First-principles data

C₁₁H₁₁CaNO₇ [P1̄] / r2SCAN+rVV10 / bulk modulus B0: 20 GPa
LaCu₂Zn [Pnma] / r2SCAN meta-GGA / ħω_p (intraband, unscreened): 3.88 eV / smallest principal value of unscreened ħω_p: 2.91 eV / lowest plasmon frequency: 12.31 eV / −ε1/ε2 at 633 nm: 0.21 / fraction of incident sunlight absorbed by an opaque specimen: 37 % / fraction of daylight transmitted by a 10-nm-thick film: 24 %
Ba₃AsI₂ [C2/m] / r2SCAN+rVV10 / EFG tensor eigenvalue Vzz for As: 1.23 ×10²¹ V/m² / ηQ(As): 0.16 / As quadrupolar coupling magnitude: 9.26 MHz / highest NQR transition frequency for As: 4.65 MHz
Y₂FeIr₃ [R3̄m] / r2SCAN meta-GGA / yttrium 4d occupation number per atom: 2.2 / centre of gravity of the occupied Y 4d states with respect to the Fermi energy: -2.78 eV / iron 3d occupation number per atom: 6.5 / centre of gravity of the occupied Fe 3d states with respect to the Fermi energy: -3.25 eV / iridium 5d occupation number per atom: 8.0 / centre of gravity of the occupied Ir 5d states with respect to the Fermi energy: -2.93 eV
BaCuZn [P6₃/mmc] / r2SCAN meta-GGA / absorption cross section per unit volume of a small sphere in water from 400 to 700 nm: 34 μm²/μm³ / absorption cross section per unit volume of a small sphere in water from 700 to 1350 nm: 5.6 μm²/μm³
Mg4Au5Zn [P4/mmm] / r2SCAN meta-GGA / bare plasma frequency ωpl: 8.17 eV / Fermi velocity vF (rms): 13.1 ×10⁵ m/s / bulk resistivity × electron mean free path: 9.93 ×10⁻¹⁶ Ω m² / minimum plasma energy ħω_p: 7.75 eV / largest intraband plasma frequency: 8.37 eV / resistivity–mean free path product along the best axis: 9.45 ×10⁻¹⁶ Ω m²
CsAgSb2Cl8 [P-1], 121Sb Mössbauer spectrum / r2SCAN+rVV10 / isomer shift at Sb nuclei (InSb standard): -6.62 mm/s / Sb quadrupole coupling constant: 9.57 mm/s / EFG tensor eigenvalue Vzz for Sb: -21.8 ×10²¹ V/m² / ηQ(Sb): 0.41
Sc2Ni6C [P4/mmm] / r2SCAN meta-GGA / bulk modulus B0: 175 GPa
Sc4CTe2S [P2/m] / r2SCAN meta-GGA / atomic volume: 19.9 Å³ per atom
FeSbAs [P2₁/c] / r2SCAN meta-GGA / arsenic 4s occupation number per atom: 1.7 / centre of gravity of the occupied As 4s states with respect to the Fermi energy: -11.08 eV / arsenic 4p occupation number per atom: 3.6 / centre of gravity of the occupied As 4p states with respect to the Fermi energy: -3.41 eV
Hf₂RuIr [Cmcm] / r2SCAN meta-GGA / N(EF) including spin-orbit coupling: 0.47 per eV per atom / E_coh with spin-orbit coupling: 7.05 eV/atom
Li₃Y₃HfSe₈ [R3̄m] / r2SCAN meta-GGA / atomic volume: 24.2 Å³ per atom
GeS [Pmma] / r2SCAN+rVV10 / atomic volume: 26.3 Å³ per atom; vs expt.: GeS (Pnma): volume 20.54 Å³/atom (diffraction)
Bi₂NiGeO₆ [R3] / r2SCAN+U / modulus of rigidity (G): 53.9 GPa / Young's modulus: 141 GPa / Poisson ratio (ν): 0.31 / mass density: 8.92 g cm⁻³ / B: 116 GPa / elastic anisotropy (universal index): 0.86
BaPd₅Si₃ [Cmcm] / r2SCAN meta-GGA / C44: 23.0 GPa / C55: 68.1 GPa / C66: 59.9 GPa
La₂TiVO₆ [P2₁/c] / r2SCAN+U / hole effective mass along b: 3.7 m₀ / m*h,a: 4.8 m₀ / hole effective mass perpendicular to the ab plane: 38 m₀
TiBr₂F [Immm] / r2SCAN+U+rVV10 / ⟨μ_spin(Ti)⟩ including induced moments: 1 μ_B
La₃Al₂RhO₉ [P3̄m1] / r2SCAN meta-GGA / calculated derivative of the smallest direct gap with respect to ln V: -4.32 eV / B: 210 GPa
Pd₈AuSb₂ [C2/m] / r2SCAN meta-GGA / nearest-neighbour Pd–Sb distance: 2.61 Å / nearest-neighbour Pd–Au distance: 2.77 Å
Ta₃Mn₃C [I4₁md] / r2SCAN meta-GGA / bare plasma frequency ωpl: 1.36 eV / Fermi velocity vF (rms): 1.70 ×10⁵ m/s / bulk resistivity × electron mean free path: 49.4 ×10⁻¹⁶ Ω m² / minimum plasma energy ħω_p: 1.10 eV / largest intraband plasma frequency: 1.48 eV / resistivity–mean free path product along the best axis: 42.7 ×10⁻¹⁶ Ω m²
CuInZrSe₃ [Cmcm] / r2SCAN meta-GGA / density of states effective mass for electrons: 1.1 m₀ / effective density of states in the conduction band at room temperature: 2.7e+19 cm⁻³ / energy offset of the second conduction band from the first: 0.00 eV / hole effective mass mp*: 0.38 m₀ / density-of-states mass md* for holes: 0.41 m₀ / hole effective density of states (Nv) at room temperature: 6.6e+18 cm⁻³
Rb₄Ag₂BiAs [Amm2] / r2SCAN+rVV10 / hole mass parallel to the c-axis: 2.2 m₀ / m*h,a: 3.1 m₀ / hole effective mass along b: 8.4 m₀
CuCrTiS4 [Pnma] / r2SCAN meta-GGA / electron effective mass along b: 2.8 m₀ / me* along a: 3.0 m₀ / effective electron mass in the c direction: 3.0 m₀
Ca₄ZrTi₃Ge₄O₂₀ [P1̄] / r2SCAN meta-GGA / C11: 171 GPa / C12: 83.5 GPa / C13: 61.4 GPa / C22: 239 GPa / C23: 107 GPa / C33: 211 GPa